Calculated properties

Co5Ir [P-62m], shear strain of +2.4% between the [1-100] and [0001] directions / LDA / density of electronic states g(E) within roughly 0.2 eV on either side of the Fermi level: 1.455 states/eV per atom / near-EF spin polarization: 14.72 % / maximum spin magnetic moment on a single atom: 1.450 μ_B / strain energy: 2.399 meV atom⁻¹ / shear stress τ: 2.989 GPa
W2TiHfSi4 [Pmmm] / optB88-vdW / density of electronic states g(E) within roughly 0.2 eV on either side of the Fermi level: 0.536 states/eV per atom
Zn4Cd3HgTe8 [R3m], shear strain of +2.4% between the [0001] and [1-100] directions / r²SCAN / hole conductivity effective mass (directional harmonic mean): 0.205 m_e / strain energy: 0.960 meV atom⁻¹ / shear stress τ: 0.399 GPa
IrMn2Cr [Fm-3m] / LDA (VWN) (remark: doubtful) / magnetization M: 1.2 Bohr magnetons per atom
H2V2O5 [C2/m], ε_biax = +1.2% in the (001) plane / PBEsol / theoretical E_gap: 0.0 eV [lab value: H2V2O5 (C2/m): optical gap = 1.2 eV (nanostructure, absorption onset from reflectance)]
Pt3Nb4Ti [Cmmm] / r²SCAN / mass per unit volume: 12.67 g/cm³ / ⟨dNN⟩: 2.711 Å / lattice parameter along the a axis: 6.827 Å / unit-cell parameter b: 8.918 Å / unit-cell edge length c: 4.325 Å / Nb-site bond length averaged over the 12 nearest neighbours: 2.901 Å
Fe2Sb3 [R-3c], ε_biax = -1.5% in the (0001) plane / rVV10 (remark: doubtful) / M_orb for the most magnetic atomic species: 0.046 μ_B / strain energy: 3.702 meV atom⁻¹ / average in-plane normal stress (+ tensile, − compressive): -1.976 GPa
TaRu8 [I4/mmm] / r²SCAN / density of electronic states g(E) within roughly 0.2 eV on either side of the Fermi level: 1.084 states/eV per atom
In4Cu4Pb3Mg3 [C2/m], ordered, space group C2/m, 100% unlike pairs / LDA / theoretical E_gap: 0.0 eV
Zr6RuIn2 [P-62m] / PBEsol / E_form: -0.3 eV per atom
Mn2VTiS8 [P1] / MACE-MPA-0 (machine-learned potential) (remark: doubtful: it includes the strain energy of another functional's geometry) / relative energy taking the P-1 atomic ordering with 67% unlike-species pairs as zero: -10.72 meV atom⁻¹
Sb2Te2Se [Immm] / HSE06 (remark: doubtful: it includes the strain energy of another functional's geometry) / E_form: -0.1 eV per atom
PbGe14Si [P3m1] / r²SCAN / cell volume per atom: 24 Å3/atom
C18H14O2S2 [P-1], 1 GPa / PET-MAD-S 1.6+D3(BJ) (machine-learned potential) / min. optical phonon freq. at Γ (imag. as negative): 58.91 cm-1
FeNaRb2Br6 [Fm-3m] / vdW-DF2 (remark: not the ground state; doubtful) / CBM effective mass: 2.77 m_e
brookite TiO2 [Pbca], +0.75% uniaxial strain along [100] / PET-MAD-S 1.6+D3(BJ) (machine-learned potential) / strain energy: 0.351 meV atom⁻¹ / uniaxial stress (+ tensile, − compressive): 1.426 GPa
NiRh4Mo3 [Cmm2] / PBEsol (remark: without LO-TO splitting) / highest Γ-point phonon frequency: 229 cm-1
C10H2Cl2O2S2 [C2/c] / DD-r2SCANH / theoretical E_gap: 2.4 eV
RuMo [R-3m] / rSCAN / density of electronic states g(E) within roughly 0.2 eV on either side of the Fermi level: 0.986 states/eV per atom / Fermi velocity averaged over the Fermi surface: 5.693 10⁵ m/s
Al4Co2Fe [I4/mmm] / MACE-MPA-0 (machine-learned potential) / shear modulus (VRH average): 92.01 GPa / isotropic Young's modulus in the Voigt–Reuss–Hill (VRH) scheme: 229.1 GPa / c11: 260.8 GPa / c12: 96.07 GPa / c13: 98.31 GPa / c33: 240.9 GPa
NbGeO4 [Cmmm], +2% biaxial strain in the (001) plane / r²SCAN / maximum first-shell Nb–neighbour separation r_max: 2.061 Å / (001) out-of-plane strain: -1.402 %
MoFePb2O6 [I4/m] / mBEEF (remark: doubtful: it includes the strain energy of another functional's geometry) / E_form: -1.6 eV per atom
In3P2As [I-4m2] / AM05 (remark: doubtful: the gap is so narrow that the bands may be inverted) / hole conductivity effective mass (directional harmonic mean): 0.051 m_e
PtNiO3 [R-3] / HSE06 / theoretical lowest direct bandgap: 3.657 eV / maximum spin magnetic moment on a single atom: 1.706 μ_B